First-principles data

Compound; Space group; Case; measured; Method; Theoretical minimum vertical band gap [eV]
K2Te; Fm-3m; at 2 GPa; -; GW (G0W0@LDA); 3.914
B2PN; P-4m2; at 2 GPa; -; DFT-r2SCAN; 0.656
Al4P2AsSb; Pmm2; -3% biaxial strain in the (010) plane; -; DFT-r2SCAN; 0.481
B1 CsCl; -; -; CsCl (Pm-3m): band gap = 8.3 eV; HSE06@PBE; 6.360
Cd3Mg3SeTe5; P3m1, No. 156; -; -; GLLB-SC; 1.509
PbTiBa2O6; Fm-3m, No. 225; -; -; optB88-vdW; 1.028
Sb2Se2Te; -; two-dimensional structure, -1.6% biaxial strain in its plane; -; HSE06@PBE; 1.280
ordered Si0.5Ge0.5; Imm2, No. 44; +0.5% biaxial strain in the (010) plane; -; GFN1-xTB (tight binding); 0.274